First-principles data

Q: What does DFT-r2SCAN give for AgBi2Se3Cl [P21/m]?
A: The lattice constant a is 8.125 Å, the lattice constant b is 4.136 Å and the lattice constant c is 11.18 Å.
Experiment gives AgBi2Se3Cl (P21/m) a = 7.974, b = 4.107, c = 11.135 Å (X-ray diffraction, on the paper's own axes).

Q: What does DFT-r2SCAN give for Ta substituting for Zr in Zr2PdAl [P4/mmm] (1 in 16)?
A: The lattice constant a is 3.027 Å, the lattice constant c is 8.037 Å, the mean distance from the doped site to its 12 nearest neighbours is 2.920 Å and the change in volume per atom is -0.864 %.

Task: estimate the DFT-r2SCAN result for Co_Hg in velikite (SnHgCu2S4) (1 of 4 replaced).
Answer: lattice constant a 5.527 Å, lattice constant c 10.90 Å, mean distance from the doped site to its 4 nearest neighbours 2.322 Å and change in volume per atom -2.429 %

Q: What does DFT-r2SCAN give for Ru7B3 [P63mc]?
A: The lattice constant a is 7.459 Å and the lattice constant c is 4.705 Å.
Experimentally, it has a = 7.463, c = 4.714 Å (hexagonal Ru7B3, ceramic, 300 K, powder XRD).

Task: estimate the DFT-r2SCAN result for Cu4Ca2SiAs3 [P-4m2].
Answer: lattice constant a 4.068 Å, lattice constant c 10.33 Å, density 5.705 g/cm³, mean distance to the nearest neighbour 2.555 Å and mean distance from Si to its 4 nearest neighbours 2.449 Å

Task: estimate the DFT-r2SCAN result for Zn_Li in CuBa2LiP2 [P-6m2] (1 of 4 replaced).
Answer: lattice constant a 4.279 Å, lattice constant c 9.179 Å, mean distance from the doped site to its 3 nearest neighbours 2.409 Å and change in volume per atom -0.431 %

Task: estimate the DFT-r2SCAN result for In substituting for Zn (site 4 of 5) in MgZn5S4Se2 [Cm] (1 in 10).
Answer: lattice constant a 20.67 Å, lattice constant b 3.927 Å, lattice constant c 6.459 Å, mean distance from the doped site to its 4 nearest neighbours 2.663 Å and change in volume per atom 3.351 %

Q: What does DFT-PBEsol give for Ir substituting for Co (site 3 of 3) in Mn3Co5Ni2 [P4/mmm] (20% Ir) (remark: not the ground state; doubtful)?
A: The lattice constant a is 2.511 Å, the lattice constant c is 17.30 Å, the mean distance from the doped site to its 12 nearest neighbours is 2.549 Å and the change in volume per atom is 5.474 %.

Task: estimate the DFT-r2SCAN result for La2PtZn3Ga4 [P-4m2].
Answer: lattice constant a 4.296 Å and lattice constant c 10.56 Å

Q: What does DFT-HSE06 give for As substituting for O (next to 2 Ge and 1 Si) in GeSiO4 [Cmmm] (1 in 32)?
A: The lattice constant a is 6.209 Å, the lattice constant b is 6.248 Å, the lattice constant c is 2.776 Å, the mean distance from the doped site to its 3 nearest neighbours is 2.196 Å and the change in volume per atom is 5.697 %.

Q: What does DFT-r2SCAN give for B_Si in Ca2GeSiN4 [I-4] (1 of 4 replaced)?
A: The lattice constant a is 5.311 Å, the lattice constant c is 6.998 Å, the mean distance from the doped site to its 4 nearest neighbours is 1.622 Å and the change in volume per atom is -1.976 %.

Task: estimate the DFT-PBEsol result for Co_Ni (site 3 of 5) in Ni5PtFe [R3m] (x_Co = 5%).
Answer: lattice constant a 2.555 Å, lattice constant c 42.52 Å, mean distance from the doped site to its 12 nearest neighbours 2.540 Å and change in volume per atom 0.099 %

Q: What does DFT-r2SCAN give for P_N in FeTi3N [Cmcm] (1 of 6 replaced)?
A: The lattice constant a is 3.051 Å, the lattice constant b is 10.37 Å, the lattice constant c is 8.221 Å, the mean distance from the doped site to its 6 nearest neighbours is 2.320 Å and the change in volume per atom is 3.740 %.

Task: estimate the DFT-r2SCAN result for P substituting for Se (3-fold site) in LaRh6Se8 [R-3] (1 in 16).
Answer: lattice constant a 9.365 Å, lattice constant c 11.81 Å, mean distance from the doped site to its 3 nearest neighbours 2.252 Å and change in volume per atom -0.454 %

Task: estimate the DFT-r2SCAN result for iridium(VI) oxide [R-3c].
Answer: lattice constant a 4.807 Å, lattice constant c 12.75 Å, density 9.377 g/cm³, mean distance to the nearest neighbour 1.903 Å and shortest distance between two atoms 1.903 Å

Q: What does DFT-r2SCAN give for GaRu4Ti5 [P4/mmm]?
A: The lattice constant a is 3.084 Å and the lattice constant c is 15.37 Å.